{"formula": "ZrGaSb", "sg": "I4/mmm", "xc": "DFT (r2SCAN)", "average volume per atom [A^3/atom]": 21.5}
{"formula": "germanium(IV) sulfide-II", "case": "(112) slab", "xc": "r2SCAN+rVV10", "surface formation energy [J/m2]": 0.59}
{"formula": "CsBaAu4", "sg": "P6/mmm", "case": "(0001) slab, another termination", "xc": "DFT (r2SCAN)", "surface formation energy [J/m2]": 0.48}
{"formula": "Pt2Be", "sg": "Fm-3m", "case": "(100) slab", "xc": "DFT (PBE)", "surface formation energy [J/m2]": 1.63}
{"formula": "PbPtO2", "sg": "Imma", "xc": "r2SCAN+rVV10", "density ρ [g/cm3]": 11.87, "energy relative to the most stable decomposition products [meV per atom]": 11, "E_coh per atom [eV per atom]": 4.63}
{"formula": "TlBiW2O8", "sg": "C2/c", "xc": "DFT (r2SCAN)", "theoretical lowest direct bandgap [eV]": 3.08}
{"formula": "Li2TiF6 (lithium hexafluorotitanate)", "sg": "P-31m", "xc": "hybrid DFT (HSE06)", "theoretical lowest direct bandgap [eV]": 6.98}
{"formula": "ε-NiIn", "measured": "formation enthalpy -47.35 kJ/mol (298.15 K, experimental value quoted from Schmid)", "xc": "DFT (r2SCAN)", "ΔEf [eV per atom]": -0.22}
{"formula": "Ni4GeP", "sg": "P21/m", "xc": "DFT (r2SCAN)", "net magnetic moment μ [μB/atom]": 0.00}
{"formula": "⅔ H + ⅓ I on Si(111) at −2.5% strain", "xc": "Our DFT code (LDA)", "grafting energy [eV per site]": -0.286, "ionization potential (IP) [eV]": 4.82, "electron affinity [eV]": 4.63}
{"formula": "Cs2KHF2", "sg": "I4/mmm", "xc": "r2SCAN+rVV10", "net magnetic moment μ [μB/atom]": 0.00}
{"formula": "LiAgO2", "sg": "Cmme", "case": "(110) slab", "xc": "r2SCAN+rVV10", "IP [eV]": 6.32}
{"formula": "TiNbC2", "sg": "P4/mmm", "case": "H in an interstitial position", "xc": "DFT (r2SCAN)", "E_bind (single H interstitial) [eV]": -1.44, "V(host + one H atom) − V(host) [Å3]": 2.8, "Δμ_tot of the cell upon incorporation of a single H atom [μB]": 0.00}
{"formula": "NbFeAs", "sg": "Pnma", "xc": "hybrid DFT (HSE06)", "theoretical electronic band gap [eV]": 0.00}
{"formula": "Na2CaMg", "sg": "P4mm", "case": "(001) slab", "xc": "PET-MAD (on structures that it relaxed, not DFT)", "NH3 dissociation barrier starting from the gas-phase molecule, with energies and relaxed structures from a machine-learned interatomic potential [eV]": 0.92, "activation energy for NH3* dissociation (ML potential energies and geometries) [eV]": 1.32}
{"formula": "NaLuO2", "sg": "R-3m", "xc": "DFT (r2SCAN)", "density ρ [g/cm3]": 7.31, "energy relative to the most stable decomposition products [meV per atom]": -141, "E_coh per atom [eV per atom]": 5.83}
{"formula": "Ga2In2AsSb3 grown cation-first on InAs that is strained by −1%", "xc": "VASP (LAK)", "remark": "positive if it keeps its carrier in the second material", "VBO [eV]": -0.655, "conduction band edge discontinuity at the interface [eV]": 0.142}
{"formula": "Rb5GdO4", "sg": "Pmmn", "case": "O interstitial", "xc": "DFT (r2SCAN)", "E_bind (single O interstitial) [eV]": 0.68, "V(host + one O atom) − V(host) [Å3]": 4.0, "Δμ_tot of the cell upon incorporation of a single O atom [μB]": 0.00}
{"formula": "KPdTe", "sg": "P4/nmm", "case": "(111) slab", "xc": "r2SCAN+rVV10", "remark": "perhaps lowered by a distortion", "surface formation energy [J/m2]": 0.22}
{"formula": "(111) surface of diamond strained by +2% and fully terminated with equal numbers of chlorine, fluorine and hydrogen atoms", "xc": "hybrid DFT (HSE06)", "ionization potential (IP) [eV]": 6.79, "electron affinity [eV]": 1.60}
{"formula": "LiIr3", "sg": "Imm2", "case": "(001) slab", "xc": "DFT (PBE)", "surface formation energy [J/m2]": 2.14}
{"formula": "AcBeGe", "sg": "P-6m2", "xc": "DFT (r2SCAN)", "maximum on-site magnetic moment [μB]": 0.19, "saturation magnetic polarisation Js [T]": 0.13, "Fermi-level spin polarization magnitude [%]": 31, "energetic preference for ferromagnetism over the lowest-lying alternative ordering [meV per magnetic atom]": 74}
{"formula": "CaRhGe", "sg": "P4/nmm", "xc": "DFT (r2SCAN)", "average volume per atom [A^3/atom]": 20.2}
{"formula": "Rb2Yb5Si12", "sg": "P-4m2", "case": "spin-paired calculation", "xc": "r2SCAN+rVV10", "average volume per atom [A^3/atom]": 23.2}
{"formula": "Ti2Fe3OsSi2", "sg": "R3m", "xc": "DFT (r2SCAN)", "bulk modulus B0 [GPa]": 259}
{"formula": "Cs2Ag2SnS4", "sg": "P2/c", "xc": "DFT (r2SCAN)", "average volume per atom [A^3/atom]": 28.7}
{"formula": "BaOs2P2", "sg": "I4/mmm", "xc": "DFT (r2SCAN)", "average volume per atom [A^3/atom]": 20.2}
{"formula": "HfW", "sg": "Pm-3m", "xc": "DFT (PBE)", "net magnetic moment μ [μB/atom]": 0.00}
{"formula": "BeInF3", "sg": "Pca21", "case": "(010) slab", "xc": "r2SCAN+rVV10", "IP [eV]": 4.17}
{"formula": "antifluorite dilithium telluride", "case": "Sb-for-Te substitution", "xc": "the study of a defect (r2SCAN, against HSE06's band edges)", "E_f(defect) at EF = (EV + EC)/2 for the most favorable chemical potentials [eV]": 0.64}
{"formula": "LaFeCoSi2", "sg": "I-4m2", "xc": "DFT (r2SCAN)", "density ρ [g/cm3]": 6.28, "energy relative to the most stable decomposition products [meV per atom]": 34, "E_coh per atom [eV per atom]": 5.09, "electronic density of states at the Fermi level N(EF) [per eV per atom]": 0.65}
{"formula": "K2SrHgF6", "sg": "P21/c", "xc": "DFT (r2SCAN)", "net magnetic moment μ [μB/atom]": 0.00}